Computed values

crystal, space group, system, theory, remark, result, observed
Ba6TiO8, Fm-3m, -, DFT-HSE06, -, theoretical smallest direct gap 3.372 eV; shear modulus (Hill average) 43.50 GPa; Young's modulus (Hill average) 111.2 GPa; elastic constant C12 53.40 GPa; elastic constant C44 42.60 GPa; Poisson's ratio (Hill average) 0.278, -
C14H8S6, P21/c, at 3 GPa, HSE06+D3(BJ), doubtful: the cell isn't fully relaxed, theoretical smallest direct gap 1.851 eV; hole mass (harmonic mean over directions) 1.666 m_e, -
monoclinic Bi2O3, -, uniaxially strained by +1% along [100], DFT-HSE06, -, theoretical smallest direct gap 3.549 eV, "unstrained Bi2O3 (β, tetragonal, P-421c): band gap = 2.58 eV"
triclinic C16H4Cl4N4, "P-1, triclinic", at a pressure of 1 GPa, DD-PBE0, -, theoretical smallest direct gap 2.887 eV, -
anti-La2O3-type Mg3N2, -, "(11-20) in-plane biaxial strain of +3%, no out-of-plane cell relaxation", mBJ, -, theoretical smallest direct gap 2.588 eV, "unstrained Mg3N2 (anti-bixbyite, Ia-3): band gap = 2.8 eV"
Na2CeN2, P-3m1, -, TM, doubtful: the cell isn't fully relaxed, theoretical smallest direct gap 1.554 eV, -
ordered HfS0.5Se1.5, -, nanosheet, DFT-PBEsol, -, theoretical smallest direct gap 0.530 eV, -
triclinic C26H34N4, "P-1, triclinic", at a pressure of 1 GPa, HSE06+D3, -, theoretical smallest direct gap 2.370 eV; hole mass (harmonic mean over directions) 1.484 m_e, -
tetragonal ordered Cd0.25Zn0.75S, "I-42m, tetragonal", -, DFT-HSE06, -, theoretical smallest direct gap 2.922 eV, "Cd0.25Zn0.75S (alloy, P63mc): band gap = 3.2 eV (film, optical absorption)"
BiOF, R-3m, -, DD-r2SCANH, -, theoretical smallest direct gap 4.932 eV, BiOF (P4/nmm): band gap = 3.64 eV (optical gap)
orthorhombic ordered Cd0.2Zn0.8O, "Immm, orthorhombic", at the lattice parameters of MgZn4O5, AM05, -, theoretical smallest direct gap 0.802 eV, -
orthorhombic bismuth molybdenum oxide (Bi2MoO6), "Aea2, orthorhombic", -, DFT-r2SCAN, -, theoretical smallest direct gap 2.311 eV, -
cubic Hf3N4, -, under biaxial strain of +3% in the (110) plane, QSGW, -, theoretical smallest direct gap 2.030 eV, unstrained Hf3N4 (I-43d): band gap = 2.05 eV (soft X-ray absorption and emission spectroscopy)
monoclinic C2H2N6O4, "P21/c, monoclinic", at a pressure of 2 GPa, EV93, -, theoretical smallest direct gap 3.113 eV, -
monoclinic strontium zirconium tin oxide (Sr2ZrSnO6), "P21/c, monoclinic", -, BLYP, -, theoretical smallest direct gap 4.292 eV, -
C4H10NO5Re, Pca21, -, rVV10, -, theoretical smallest direct gap 3.669 eV, -